DFT results

Calculations on Ta6AlSn (No. 200) with PBE yield a ΔH_f of -0.07 eV atom⁻¹.

With r2SCAN+rVV10, we obtain for Ti2Be4B2C3 (R-3m) a G of 234.7 GPa and a Young's modulus (Y) of 527 GPa.

Calculations on β-Ca3N2 with DD-RSH-CAM yield a calculated DD-RSH-CAM minimum direct gap minus fundamental gap of 0.07 eV.

With HSEsol, we obtain for KSnP (P3m1) a calculated smallest direct band-gap energy E_g,dir of 1.56 eV, a density ρ of 3.62 g/cm3 and a formation energy with respect to competing phases of 13 meV atom⁻¹.

With r2SCAN+U, we obtain for Na2MnTcO4 (No. 10) a volume of 11.3 Å³ per atom.

When ZnAl2O4 (Fd-3m) is measured, the volume is 9.44 Å³/atom (diffraction). Calculations on ZnAl2O4 spinel (Fd-3m) with r2SCAN, at 300 K with vibrations yield an equilibrium volume at room temperature (r2SCAN + phonons) of 9.52 Å³ per atom.

With r2SCAN+U, we obtain for K2NiF4-type K2CoF4 a ΔH_f of -2.77 eV atom⁻¹.

With r2SCAN, we obtain for Rh2Pt7B (No. 194) a spontaneous magnetization of 0.18 T, an absolute value of the spin polarization at E_F of 13 % and a lowest energy among non-FM spin configurations, referenced to FM of 1 meV per magnetic atom.